r2SCAN run on Fe3Ni2Pd6Si2 in I-43m, cubic finished: theoretical band gap = 0.00 eV
r2SCAN run on YGa in Cmcm finished: volume = 23.9 Å³/atom; vs measured: volume 23.79 Å³/atom (diffraction)
vdW-DF3-opt2 run on Ba3Rh3Al2 in P-62m, hexagonal finished: energy of formation = -0.30 eV/atom
r2SCAN run on thallium monotelluride in Fm-3m, cubic, (311)-oriented surface finished: surface energy = 0.25 J/m2
r2SCAN run on ScZr2Pd in Cmcm, orthorhombic finished: energy of formation = -0.38 eV/atom
r2SCAN run on In2W3O12 in Pbcn, (100) surface finished: surface energy = 0.44 J/m2
linear response in r²SCAN run on Zr2Nb3In in P4/mmm, tetragonal finished: electron-phonon coupling λ in r2SCAN = 1.20
r2SCAN run on C15 PrFe2 in Fd-3m, cubic (remark: 4f moments left out) finished: net moment = 1.37 μB/atom
r2SCAN run on MgGe(BO3)2 in R-3, temperature: 300 finished: lattice thermal conductivity in its best direction at 300 K by the Boltzmann equation in r2SCAN = 21.76 W/(m K), mean lattice thermal conductivity with one isotope of each element at 300 K by the Boltzmann equation in r2SCAN = 19.72 W/(m K), share of the heat-carrying phonons' scattering that is by four-phonon collisions at 300 K by the Boltzmann equation in r2SCAN = 2.9 %, free path beyond which half of the heat is carried at 300 K by the Boltzmann equation in r2SCAN = 40.4 nm, lattice thermal conductivity along a at 300 K by the Boltzmann equation in r2SCAN = 21.76 W/(m K), lattice thermal conductivity along b at 300 K by the Boltzmann equation in r2SCAN = 21.76 W/(m K)
Boltzmann equation in r²SCAN+rVV10 run on K2ZnV2O7 in P42/mnm, tetragonal, temperature: 300 finished: mean width of the phonons, as a share of their frequency, at 300 K by the Boltzmann equation in r2SCAN = 10.23 %
r2SCAN run on Hg3CdO4 in P-43m finished: volume = 17.5 Å³/atom
r²SCAN+rVV10 run on K2NaGaH2F4 in I4/mmm, tetragonal finished: energy of formation = -2.20 eV/atom
r2SCAN run on TaNb6Al in Pm-3, (321) surface finished: work function = 3.68 eV
r²SCAN+U run on rhodium vanadate in P21212, orthorhombic finished: density = 6.06 g/cm³
r2SCAN run on pyrochlore Bi2Sn2O7 in Fd-3m finished: volume = 13.6 Å³/atom
HSE06 run on AgMg2GaS4 in I-42m, tetragonal finished: lattice thermal conductivity in its best direction at 300 K by the Boltzmann equation in HSE06 = 3.80 W/(m K)
r2SCAN run on TiGaAl2 in I4/mmm, tetragonal finished: ratio of the second-greatest to the greatest of the three principal plasma energies = 1, share of sunlight that a flat surface absorbs = 48 %, transmittance of daylight through a film 10 nm thick = 15 %, plasmonic quality −ε1/ε2 at 633 nm = 0.00, reflectance at 633 nm = 50 %, contrast of the reflectance between polarisations at 633 nm = 9 points
r2SCAN run on CsTaMoReTe3 in P21/m, monoclinic finished: shear modulus = 15 GPa, Young's modulus = 38 GPa
r²SCAN+U run on CuWO4 in P-1 finished: shear modulus = 27 GPa, Young's modulus = 70 GPa
r²SCAN+rVV10 run on CdSeS in P213, temperature: 300 finished: lattice thermal conductivity along c at 300 K by the Boltzmann equation in r2SCAN = 2.12 W/(m K)
r²SCAN+U run on Ag2CuO4 in P-1, triclinic finished: theoretical band gap = 0.00 eV
r2SCAN run on Y2NF3 in P-4m2, (102) surface (remark: may be polar) finished: surface energy = 0.88 J/m2
r2SCAN run on silver niobate in R-3, rhombohedral, (10-14)-oriented surface finished: surface energy = 0.57 J/m2
r²SCAN+rVV10 run on thallium gallium telluride in I4/mcm, tetragonal finished: energy of formation = -0.44 eV/atom